First-principles data

When BaS3Sn (Pnma) is calculated with MACE-MPA-0 (machine-learned potential), the average volume per atom is 25.5 Å3/atom.
We ran PET-OMat-S (machine-learned potential) on SSe3Sr4 (P2/c) and found that its average volume per atom is 30.4 Å3/atom.
When AuCo2Sc4 (R-3m) is calculated with r2SCAN, the average volume per atom is 17.9 Å3/atom.
When Co8Cu4NiPd2Pt (I4/mmm) is calculated with PBEsol, the average volume per atom is 11.6 Å3/atom.
When Ir6MnNb4Ru (C2/m) is calculated with r2SCAN, the average volume per atom is 15.1 Å3/atom.
We ran r2SCAN on BeS2Zn (I-42d) and found that its average volume per atom is 16.8 Å3/atom.
When CsSe2TeTl (C2/m) is calculated with PBEsol, the average volume per atom is 34.8 Å3/atom.
When OSSe6Si4 (Cm) is calculated with r2SCAN+D3(BJ), the average volume per atom is 26.2 Å3/atom.
We ran r2SCAN on Hg3Se4Zn (I-42m) and found that its average volume per atom is 27.8 Å3/atom.
We ran r2SCAN on Ni2In5Au3Ag2 (Imm2) and found that its average volume per atom is 18.3 Å3/atom.
We ran rVV10 on Ag2CdP2S6 (C2/c) and found that its average volume per atom is 22.2 Å3/atom.
We ran HISS on Al3CuRh2 (P2/m) and found that its average volume per atom is 13.1 Å3/atom.
When CaGa2O6Sn (R-3) is calculated with LDA, the average volume per atom is 12.6 Å3/atom.
When Cr3HfN2Zn2 (Cm) is calculated with PBEsol, the average volume per atom is 11.9 Å3/atom.
We ran PET-OMat-S (machine-learned potential) on BiMg2P3Sr4 (Cm) and found that its average volume per atom is 29.4 Å3/atom.
When Pd4V5W3 (I4mm) is calculated with r2SCAN, the average volume per atom is 14.5 Å3/atom.
When Br2OY2 (C2/m) is calculated with r2SCAN+D3(BJ), the average volume per atom is 25.4 Å3/atom.
When NaCl-type GaTe is calculated with PBEsol, the average volume per atom is 24.5 Å3/atom. Experiment gives GaTe (C2/m) a volume of 29.94 Å³/atom (diffraction).
We ran PBEsol on AgCu3Rh2 (P4/mmm) and found that its average volume per atom is 13.0 Å3/atom.
We ran EAM (force field) on TaW5Mo (Fmm2) and found that its average volume per atom is 16.1 Å3/atom.
We ran MACE-MPA-0 (machine-learned potential) on C2NbTa (P4/nmm) and found that its average volume per atom is 11.3 Å3/atom.
When Ti3Ru2Cu (P4/mmm) is calculated with SevenNet-0 (machine-learned potential), the average volume per atom is 14.7 Å3/atom.
When C5Ta4Ti (Immm) is calculated with PBEsol, the average volume per atom is 10.8 Å3/atom.
When SrCuBi (P-6m2) is calculated with PBEsol, the average volume per atom is 27.2 Å3/atom.